ordered Cd0.5Hg0.25Zn0.25Se (Ima2) was studied in Stillinger-Weber (force field), where its S-wave velocity of the polycrystalline material equals 2.101 km/s and its θ_D from the mean sound velocity equals 234.0 K. Within PET-OMat-S (machine-learned potential), U2Ir2Sn (P4/mbm) is found to have a formation enthalpy of -0.54 eV atom⁻¹. Within LDA, ordered Ba0.25Ca0.75S (Cmmm) (remark: doubtful: it includes the strain energy of another functional's geometry) is found to have a formation enthalpy of -2.24 eV atom⁻¹. Within r²SCAN+D3(BJ), Mo3ReS6Te2 (Cm) is found to have an a-axis length of 26.54 Å, a unit cell dimension b of 3.229 Å, a c-axis length of 5.641 Å, a crystal density of 6.433 g cm⁻³, a mean nearest-neighbour distance of 2.443 Å and an angle β between the conventional lattice vectors a and c of 100.2 °. Within PBEsol, TiMn4Mo5 intermetallic (P4/mmm) is found to have a theoretical band gap of 0.00 eV. Within DD-r²SCANH, Sr2OTe (P4/nmm) is found to have a theoretical band gap of 3.41 eV. As measured, unstrained PbSn4S5 (montesite) has a density of 5.66 g/cm³ (natural, massive; species status uncertain). Within PBEsol, PbSn4S5 (R-3m) (+1.2% uniaxial strain along [0001]) is found to have an a-axis length of 4.065 Å, a c-axis length of 50.61 Å, a crystal density of 5.794 g cm⁻³, a mean nearest-neighbour distance of 2.881 Å, a shortest Sn–X distance (X in the first shell) of 2.870 Å and a longest Sn–X distance (X = first-shell neighbor) of 2.881 Å. Measurements on Ta2B (I4/mcm) find a volume of 13.56 Å³/atom (diffraction). Ta2B (tantalum boride) (I4/mcm) was studied in PBEsol, where its mean atomic volume equals 13.4 A^3/atom. Within SOGGA11, ordered PbHg2S0.5Se2.5 (P3m1) is found to have a formation enthalpy of -0.27 eV atom⁻¹. Ba4Ga3Ge (barium gallium germanide) (Pmm2) was studied in r²SCAN, where its near-Fermi-level density of states (DOS, window half-width ≈ 0.2 eV) equals 0.935 states/eV per atom. Ca2ZnWO6 (Fm-3m) was studied in PET-OMAD-S (machine-learned potential), where its Voigt–Reuss–Hill shear modulus equals 50.51 GPa, its Hill-averaged Young's modulus equals 136.5 GPa, its elastic stiffness constant C11 equals 248.2 GPa, its elastic stiffness constant C12 equals 104.7 GPa, its elastic stiffness constant C44 equals 39.79 GPa and its ν (Hill average) equals 0.351. C2F6Hg2O6S2 (P-1) (at 6 GPa) was studied in rVV10 (remark: doubtful: the cell isn't fully relaxed), where its orientationally averaged effective hole mass (harmonic average) equals 4.700 m_0. Within r²SCAN+D3(BJ), FeNb2S6 (iron niobium sulfide) (Cm) (+1.6% uniaxial strain along [010]) is found to have a mean atomic volume of 18.3 A^3/atom. P2S2Se (Immm) was studied in HSE06, where its theoretical band gap equals 0.00 eV. Within r²SCAN+D3(BJ), W3Se3S2Te (Cm) is found to have a formation enthalpy of -0.63 eV atom⁻¹. Experimentally, BiFeO3 (R3c) has a volume of 12.36 Å³/atom (296 K, diffraction). rhombohedral BiFeO3 was studied in HSE06, where its mean atomic volume equals 12.6 A^3/atom. BiGa2AlN4 (bismuth gallium aluminum nitride) (Aem2) was studied in r²SCAN, where its mean atomic volume equals 13.1 A^3/atom. NbPdSi (Pnma) (+2% biaxial strain in the (001) plane) was studied in HSE06, where its theoretical band gap equals 0.00 eV. YIn4 intermetallic (P2_1/m) was studied in HSE06, where its theoretical band gap equals 0.00 eV. InBi intermetallic (P4/nmm) (+2% uniaxial strain along [110]) was studied in PBEsol (remark: doubtful: the k-mesh, or the interpolation on it, may be too coarse), where its near-Fermi-level density of states (DOS, window half-width ≈ 0.2 eV) equals 0.294 states/eV per atom and its ⟨v_F⟩ equals 6.483 10⁵ m/s. SnWS4 (P-4m2) (on the lattice of TiSnS4) was studied in TPSS, where its near-Fermi-level density of states (DOS, window half-width ≈ 0.4 eV) equals 0.362 states/eV per atom. Within DD-PBE0, Hf2N2Se (P6_3/mmc) (+1.6% biaxial strain in the (0001) plane, other dimensions held) is found to have a theoretical band gap of 1.23 eV. Experiment gives MgGeN2 (Pna21) a band gap of 4.28 eV (film, optical transmittance). Within HSE06, MgGeN2 (Cm) is found to have a theoretical smallest direct gap of 2.802 eV. Within PBEsol, Nb3CrAl2B2 (niobium chromium aluminum boride) (P3m1) is found to have a mean atomic volume of 14.1 A^3/atom. Within r²SCAN+rVV10, PtTa2Te6 (platinum tantalum telluride) (P-1) is found to have a near-Fermi-level density of states (DOS, window half-width ≈ 0.2 eV) of 0.452 states/eV per atom. W5MoN6 (P3m1) was studied in WC, where its near-Fermi-level density of states (DOS, window half-width ≈ 0.4 eV) equals 0.671 states/eV per atom. When BaSnO3 (Pm-3m) at ambient pressure is measured, the shear modulus is 99.9 GPa (ceramic, 298 K, 95% dense) and the Young's modulus is 244 GPa (powder, ultrasonic pulse-echo). cubic BaSnO3 (Pm-3m) (at 2 GPa) was studied in LDA, where its Voigt–Reuss–Hill shear modulus equals 110.8 GPa, its Hill-averaged Young's modulus equals 273.2 GPa, its elastic stiffness constant C11 equals 328.2 GPa, its elastic stiffness constant C12 equals 91.07 GPa and its elastic stiffness constant C44 equals 106.0 GPa. Within r²SCAN, FeSeO (P2_1/c) (-2.4% biaxial strain in the (100) plane) is found to have an E_strain of 18.49 meV atom⁻¹ and a mean biaxial stress (tension positive) of -10.57 GPa. TaFeTe2 (tantalum iron telluride) (P3m1) (spins up-up-down) was studied in HSEsol, where its magnetic moment equals 0.15 Bohr magnetons per atom. Within PBEsol, TlAt (Fm-3m) is found to have an elastic stiffness constant C44 of 2.67 GPa, a ν (Hill average) of 0.321, an aggregate compressional wave velocity V_P of 1.850 km/s, a S-wave velocity of the polycrystalline material of 0.950 km/s and a θ_D from the mean sound velocity of 90.80 K. Measurements on Kr (solid) at ambient pressure find a band gap of 11.6 eV (direct). Within HSE06+D3, Kr (P6_3/mmc) (at 8 GPa) is found to have a theoretical band gap of 9.31 eV. Zr3N (zirconium nitride) (P6_322) was studied in PBEsol (remark: doubtful: the average over energy may be far from the value at the Fermi level itself, and can even change the other way), where its near-Fermi-level density of states (DOS, window half-width ≈ 0.2 eV) equals 0.692 states/eV per atom.